compound  space group  method  remark  enthalpy of formation [eV atom⁻¹]  experiment
ReMoS3Se  P3m1  LDA  -  -0.7  -
TiSn2Se6  C2/m  rev-vdW-DF2  -  -0.6  -
Ge3Sb5  P4mm  PBEsol  doubtful: it includes the strain energy of another functional's geometry  0.1  -
WN  P63mc  RPBE  doubtful: it includes the strain energy of another functional's geometry  -0.1  WN (δ, WC-type, P-6m2): formation enthalpy = -24.5 kJ/mol (298 K)
InAl4Sb5  Cm  revPBE  doubtful: it includes the strain energy of another functional's geometry  -0.2  -
SbGaNAs  Pmm2  MACE-MPA-0 (machine-learned potential)  -  0.2  -
A15 V3Ga  -  PBEsol  -  -0.2  -
PdS  P63/mmc  LDA  doubtful: it includes the strain energy of another functional's geometry  -0.3  PdS (P42/m): formation enthalpy = -75 kJ/mol, or -0.39 eV/atom (298 K, thermochemical tables)
SrCaPb2S6  I-42m  PBEsol  -  -0.8  -
Cs3Ca2Cl7  I4/mmm  PBEsol  -  -2.3  -
Rb2InScSe4  I-42m  PBEsol  -  -1.2  -
MgCdZnTe3  P3m1  PBE  -  -0.6  -
TaMoCSn  Pmm2  PBEsol  -  0.8  -
MgZn3Bi2S  P4/mmm  PET-MAD-S 1.6 (machine-learned potential)  -  0.1  -
LiBiSCl2  Cmcm  r2SCAN+D3(BJ)  -  -1.3  -
PdAuSn8  C222  PBEsol  -  -0.2  -